With DFT (LDA), we obtain for neutral interstitial tin (Snᵢ) in NbSnS₄ (P3m1) (24-atom supercell, referenced to the pure elements) (remark: doubtful: it includes the strain energy of another functional's geometry) a formation energy of -0.11 eV.

Calculations on the GaAs(110) surface (4.1 Å slab) with HSE06@PBE yield a theoretical band gap of 2.21 eV. When bulk GaAs (F-43m) is measured, the band gap is 1.4 eV (300 K).

Calculations on the Li₂AgCd(100) surface (F-43m) (4.6 Å slab) with rev-vdW-DF2 (remark: doubtful) yield a density of states within about 0.2 eV of the Fermi level of 0.365 states/eV per atom.

With DFT-PBEsol, we obtain for Cu₃TaSeS₃ (R3m) a mean electron effective mass of 1.21 m_e.

Calculations on the tetragonal perovskite SrHfO₃(100) surface (8.6 Å slab) with DFT-PBEsol yield a mean distance to the nearest neighbour of 2.107 Å, a distance between the film's outermost nuclei of 7.620 Å and a shortest distance between two atoms of 1.930 Å.

With DFT (LDA), we obtain for the (11-20) surface of LaYO3 (P-3m1) (5.6 Å film) an electron affinity of 1.72 eV.

Calculations on the TiWN(11-20) surface (P3m1) (6.0 Å slab) with DFT (LDA) yield a work function of 3.29 eV.

With PET-OMat-S+D3(BJ) (machine-learned potential), we obtain for ordered InP₀.₅Sb₀.₅ (P3m1) a shear modulus (Hill average) of 18.86 GPa, a Young's modulus (Hill average) of 50.19 GPa, an elastic constant C11 of 75.68 GPa, an elastic constant C12 of 39.53 GPa, an elastic constant C13 of 28.84 GPa and an elastic constant C33 of 100.1 GPa.

Calculations on neutral nitrogen in an interstitial position (Nᵢ) in Au (periodic cell with 27 atoms) with WC (remark: doubtful) yield a density of states within about 0.4 eV of the Fermi level of 0.400 states/eV per atom.

Calculations on the Sr₂FeH₆(111) surface (Fm-3m) (17.2 Å slab) with DFT-HSE06 (remark: doubtful) yield a theoretical smallest direct gap of 2.775 eV.

With DFT-PBE, we obtain for YRu₂Si₂ (I4/mmm) a density of states within about 0.4 eV of the Fermi level of 0.487 states/eV per atom.

With DFT-PBEsol, we obtain for a substitutional lithium impurity at the copper site (LiCu) in CuAl₅ (Cmmm) (1 out of 6) a substitution energy of 0.02 eV.

Calculations on a substitutional aluminum impurity at the mercury site (AlHg) (8-fold site) in Li₄MgHg₂Ge (R3m) (1 out of 8) with DFT-PBEsol yield a substitution energy of 0.76 eV.

With PBE+D3(BJ), we obtain for a substitutional rhenium impurity at the molybdenum site (ReMo) in ordered W₀.₅Mo₀.₅S₁.₅Se₀.₅ (P3m1) (1 out of 4) a lattice constant a of 3.191 Å, a lattice constant c of 12.20 Å, a mean distance from the doped site to its 6 nearest neighbours of 2.387 Å and a change in volume per atom of 0.043 %.

With PBE+U, we obtain for a substitutional aluminum impurity at the zinc site (Al_Zn) (site 1 of 2) in Zn₃V₂O₈ (Cmce) (1 out of 6) a net spin moment of the cell of 1 μB and a largest spin moment on one atom of 0.328 μB.

With HSE06@PBE, we obtain for the YNbO₄(001) surface (P2/c) (10.6 Å slab) a theoretical smallest direct gap of 5.593 eV. Experiment gives bulk YNbO4 (C2/c) a band gap of 4.1 eV (powder, absorption edge and luminescence excitation).

Calculations on a sheet of graphite (C) (P6₃/mmc) (2-layer-thick film) with DFT-HSE06 (remark: doubtful) yield a work function of 4.34 eV. In experiments on C (P63/mmc), the work function is 4.8 eV (film, 7 layers, Kelvin probe force microscopy in ultra-high vacuum).

Calculations on a neutral H interstitial in wurtzite ZnTe (P63mc) (36-atom cell, Te-rich) with DFT-PBEsol yield a formation energy of 1.86 eV.

With DFT-r2SCAN, we obtain for a sheet of β-TeO₂ (1 ML) an ionization energy of 6.23 eV.

Calculations on the monoclinic ZrO₂(001) surface (8.0 Å slab) with rSCAN yield an ionization energy of 7.51 eV.

With DFT-PBE, we obtain for the ordered Sn₀.₅Ge₀.₅(010) surface (P2₁/m) (H-terminated 6.6 Å slab) a distance between the film's outermost nuclei other than H of 4.488 Å and a shortest distance between two atoms other than H of 2.477 Å.

Calculations on CdZnSeTe (R3m) with HSE06@PBE yield a theoretical smallest direct gap of 1.389 eV.

With DFT-HSE06, we obtain for the (100) surface of InAlP2 (Pmn21) (8.0 Å film) an electron affinity of 3.42 eV.

With DFT-r2SCAN, we obtain for TiN (I4/mmm) a density of states within about 0.4 eV of the Fermi level of 0.418 states/eV per atom.